DFT results

SnAu₂Cu₃ (C2/m), (010) biaxial strain, ε = -2% by r2SCAN -> density of states within about 0.2 eV of the Fermi level 0.296 states/eV per atom
NiRuV (P-6m2) by vdW-DF -> volume 13.2 Å³/atom
MnAu2 (I4/mmm), on the lattice of TiAu2 by PBEsol -> density of states within about 0.2 eV of the Fermi level 0.337 states/eV per atom, mean Fermi velocity 7.663 10⁵ m/s, spin polarisation near the Fermi level -6.18 %, largest spin moment on one atom 3.915 μB; vs expt.: unstrained MnAu2 (I4/mmm): ordered moment 3.5 μB (for Mn)
SnSi₃S₄Te₄ (P1) by r²SCAN+rVV10 -> energy of mixing from SiSTe and SnSTe in the P21/c structure 1.818 meV/atom
Sr2Mg4Bi3Sb (Amm2) by r²SCAN+rVV10 (remark: doubtful) -> hole mass (harmonic mean over directions) 0.287 m_e
alpha-Sn (Fd-3m), +2.4% biaxial strain in the (001) plane, other dimensions held by MACE-MPA-0 (machine-learned potential) -> energy relative to the unstrained cell 9.506 meV/atom, mean in-plane stress, positive in tension 1.672 GPa
Mn₃Mg₃Se₄Te₂ (P3m1) by AM05+U (remark: not the ground state) -> largest spin moment on one atom 4.583 μB
InCoSb (F-43m) by HISS -> theoretical band gap 0.00 eV
TaRb₂CsTe₄ (I-42m) by PBEsol -> formation energy -0.73 eV/atom
Cd₃GeN (Pm-3m), in the Mg₃GeN lattice by r2SCAN -> mean distance to the nearest neighbour 2.290 Å, mean distance from the Cd site to its 2 nearest neighbours 2.115 Å
GaInLi₂Se₄ (I-4), uniaxially strained by +1% along [001] by PBEsol -> volume 24.4 Å³/atom
Al₂CS (P-4m2), at a pressure of 4.5 GPa by PBEsol on HSE06 bands + SOC -> electron mobility at 300 K (mean over directions) 959.8 cm²/(V s), electron mobility at 300 K (in the basal plane) 954.2 cm²/(V s), electron mobility at 300 K (along c) 970.9 cm²/(V s), hole mobility at 300 K (mean over directions) 189.4 cm²/(V s), hole mobility at 300 K (in the basal plane) 128.9 cm²/(V s), hole mobility at 300 K (along c) 310.3 cm²/(V s)